DFT results

Al4As3P (Amm2, orthorhombic) by DFT-PBEsol -> lattice constant a 3.982 Å, lattice constant b 7.959 Å, unit cell dimension c 11.25 Å, crystal density 3.389 g/cm³, nearest-neighbor distance averaged over all atoms 2.417 Å, d_min(Al–first shell) 2.391 Å
AsGa3P2 (Imm2, orthorhombic), +1.2% uniaxial strain along [001] by DFT-PBE -> lattice constant a 3.934 Å, lattice constant b 11.80 Å, unit cell dimension c 5.649 Å, crystal density 4.381 g/cm³, nearest-neighbor distance averaged over all atoms 2.403 Å, d_min(P–first shell) 2.390 Å
Na2Li3F5 (I4/mmm), -3% biaxial strain in the (001) plane by DFT-PBEsol -> lattice constant a 3.011 Å, unit cell dimension c 21.37 Å, crystal density 2.773 g/cm³, nearest-neighbor distance averaged over all atoms 2.007 Å, d_min(Na–first shell) 2.130 Å, longest Na–X distance (X = first-shell neighbor) 2.428 Å
HfTiN2 (hafnium titanium nitride) (Pmmn, orthorhombic), at 1.5 GPa by DFT-PBE -> lattice constant a 3.056 Å, lattice constant b 5.293 Å, unit cell dimension c 5.257 Å, crystal density 9.934 g/cm³, nearest-neighbor distance averaged over all atoms 2.180 Å, d_min(Hf–first shell) 2.223 Å
β-lithium aluminide, at 7.5 GPa by DFT-r2SCAN -> lattice constant a 6.086 Å, crystal density 1.999 g/cm³, nearest-neighbor distance averaged over all atoms 2.635 Å, d_min(Al–first shell) 2.635 Å, longest Al–X distance (X = first-shell neighbor) 2.635 Å, dilatation ΔV/V -11.07 % [observed: LiAl (δ, cubic, Fd-3m) at ambient pressure: density 1.725 g/cm³; LiAl (Fd-3m) at ambient pressure: a = 6.36 Å]
In2Si2O7 (C2/m), -3% biaxial strain in the (100) plane by DFT (LDA) -> lattice constant a 6.713 Å, lattice constant b 8.303 Å, unit cell dimension c 4.563 Å, crystal density 5.294 g/cm³, nearest-neighbor distance averaged over all atoms 1.706 Å, d_min(In–first shell) 2.083 Å [observed: In2Si2O7 (C2/m): a = 6.626, b = 8.604, c = 4.707 Å (single crystal, 300 K, single-crystal X-ray diffraction, on the paper's own axes); unstrained In2Si2O7 (C2/m): density 5112 kg/m³]
1T-chromium disulfide, -1.2% uniaxial strain along [1-100] by rev-vdW-DF2 -> lattice constant a 3.281 Å, unit cell dimension c 5.323 Å, crystal density 3.857 g/cm³, nearest-neighbor distance averaged over all atoms 2.331 Å, d_min(Cr–first shell) 2.331 Å, longest Cr–X distance (X = first-shell neighbor) 2.338 Å
LaMn2Si2 (lanthanum manganese silicide) (I4/mmm, tetragonal), +1.5% biaxial strain in the (001) plane by DFT-PBEsol -> lattice constant a 4.026 Å, unit cell dimension c 10.34 Å, crystal density 6.046 g/cm³, nearest-neighbor distance averaged over all atoms 2.524 Å, d_min(La–first shell) 3.144 Å, longest La–X distance (X = first-shell neighbor) 3.276 Å [observed: unstrained LaMn2Si2 (I4/mmm): a = 4.108, c = 10.685 Å (diffraction)]
PbSn3Se8 (lead tin selenide) (Cmmm, orthorhombic) by DFT-PBEsol -> lattice constant a 9.088 Å, lattice constant b 9.172 Å, unit cell dimension c 8.112 Å, crystal density 5.870 g/cm³, nearest-neighbor distance averaged over all atoms 2.683 Å
nickel trialuminide (R-3m, rhombohedral), -1.5% biaxial strain in the (0001) plane by DFT-PBEsol -> lattice constant a 2.774 Å, unit cell dimension c 25.07 Å, crystal density 4.163 g/cm³, nearest-neighbor distance averaged over all atoms 2.527 Å, d_min(Al–first shell) 2.444 Å, longest Al–X distance (X = first-shell neighbor) 2.829 Å [observed: unstrained NiAl3 (Pnma): density 3.957 g/cm³ (X-ray)]
C3Si7 (Imm2, orthorhombic) by DFT-PBEsol -> lattice constant a 3.283 Å, lattice constant b 3.476 Å, unit cell dimension c 24.89 Å, crystal density 2.720 g/cm³, nearest-neighbor distance averaged over all atoms 2.032 Å, d_min(C–first shell) 1.917 Å
Ga3AlO6 (gallium aluminum oxide) (Cm, monoclinic), -2.4% biaxial strain in the (100) plane by DFT-PBE -> lattice constant a 12.68 Å, lattice constant b 2.983 Å, unit cell dimension c 5.687 Å, crystal density 5.251 g/cm³, nearest-neighbor distance averaged over all atoms 1.840 Å, d_min(Ga–first shell) 1.832 Å